intermetallic NbIr₂ (space group #191) was studied in PBEsol (remark: without LO-TO splitting), where its highest Γ-point phonon frequency equals 197 cm^-1.
Au7Cu2In2 (space group Immm) (-1.5% biaxial strain in the (001) plane) was studied in PET-OMAD-S (machine-learned potential), where its energy relative to the unstrained structure equals 3.768 meV atom⁻¹ and its average in-plane stress (tensile positive) equals -2.415 GPa.
NbRu5Al4 (space group P4/mmm) was studied in PBEsol, where its formation energy per atom equals -0.60 eV/atom.
wurtzite CdSe (space group P63mc) (+4.5% shear strain between [0001] and [11-20]) was studied in PBEsol, where its CBM effective mass equals 0.05 mₑ. When unstrained CdSe (P63mc) is measured, the electron mass is 0.13 m_e (mean value).
Mg2CuAlSe4 (space group I-42m) was studied in PET-OMat-S (machine-learned potential) (remark: without LO-TO splitting), where its highest Γ-point phonon frequency equals 337 cm^-1.
MgSn2Se3 (space group C2/m) (Imm2 order) was studied in HSE06, where its unit cell dimension a equals 7.201 Å, its lattice constant b equals 12.47 Å, its unit-cell parameter c equals 4.102 Å, its theoretical density equals 5.468 g/cm³ and its ⟨dNN⟩ equals 2.836 Å.
Within r2SCAN+rVV10, NiGeOS (space group P4/nmm) is found to have a formation energy per atom of -0.61 eV/atom.
Within LDA, C₄H₈N₃O₄As (space group #1) (at 1 gigapascals) is found to have a calculated min. direct gap of 3.370 eV.
TlAlO2 (space group Ima2) was studied in MACE-MPA-0 (machine-learned potential), where its atomic volume equals 15.7 A^3/atom. In the lab, TlAlO2 (R-3m) shows a volume of 14.90 Å³/atom (diffraction).
the tungsten tin telluride WSnTe₄ (space group #8) was studied in rVV10, where its formation energy per atom equals 0.10 eV/atom.
Within rSCAN, the cesium rubidium silver arsenide CsRbAgAs (space group #11) (using the CsRbAgSb cell parameters) is found to have a CBM effective mass of 0.25 mₑ.
Within r2SCAN, AsHg₃I₃ (space group #6) is found to have a calculated min. direct gap of 0.541 eV.
BaHfAs2O8 (space group P-3m1) was studied in SCAN, where its formation energy per atom equals -2.45 eV/atom.
Within rVV10, C₁₇H₁₅NO₄ (space group #1) (-2% equibiaxial strain in (001)) (remark: doubtful: the result may have an error that comes from the set-up or the analysis) is found to have a first-shell C bond distance (max.) of 1.518 Å.
TiZn7 (space group Fm-3m) was studied in PBEsol, where its theoretical density equals 7.269 g/cm³, its ⟨dNN⟩ equals 2.733 Å, its unit cell dimension a equals 7.730 Å and its average distance from the Ti site to its 12 nearest neighbors equals 2.733 Å.
AsITe (space group #11) was studied in rev-vdW-DF2 (remark: without LO-TO splitting), where its highest Γ-point phonon frequency equals 206 cm^-1.
BiMn₂Sb (space group #166) (using the Sc₂SbBi cell parameters) was studied in HSE06, where its calculated band gap equals 0.00 eV.
quaternary Heusler CoCrFeGe (space group #216) ((001) biaxial strain, ε∥ = +1.6%, ε⊥ = 0) was studied in PBEsol, where its ⟨dNN⟩ equals 2.467 Å, its shortest Co–neighbor distance in the first coordination shell equals 2.467 Å and its first-shell Co bond distance (max.) equals 2.467 Å.
Within HSE06+D3, As₂SSe₂ (space group #166) (uniaxially strained by +2.4% along [11-20]) is found to have a calculated min. direct gap of 0.840 eV, a mh* (harmonic average over directions) of 0.382 mₑ, an energy relative to the unstrained structure of 4.329 meV atom⁻¹ and a σ_uniaxial (tensile > 0) of 2.655 GPa.
LiZrNiIn (space group P4222) was studied in r2SCAN, where its theoretical density equals 6.760 g/cm³, its ⟨dNN⟩ equals 2.695 Å, its unit cell dimension a equals 6.422 Å and its unit-cell parameter c equals 6.472 Å.
Within PBEsol, Au₂PSe (space group #166) is found to have a DOS within ~0.2 eV of EF of 0.466 states/eV per atom and a mean carrier speed at the Fermi energy of 8.104 10⁵ m/s.
rock-salt NY (space group #225) (-1% equibiaxial strain in (111)) was studied in revTPSS, where its atomic volume equals 14.4 A^3/atom. As measured, unstrained NY (Fm-3m) has a volume of 14.65 Å³/atom (diffraction).
the iron nickel boride FeNi₇B₄ (space group #35) (sheared by +1.5% between the [001] and [010] axes) was studied in HSE12, where its net magnetic moment μ equals 0.41 Bohr magnetons per atom.
C6Cl6 (space group P21/c) (+1% biaxial strain in the (100) plane, other dimensions held) was studied in HSE06+D3 (remark: doubtful), where its CBM effective mass equals 3.88 mₑ.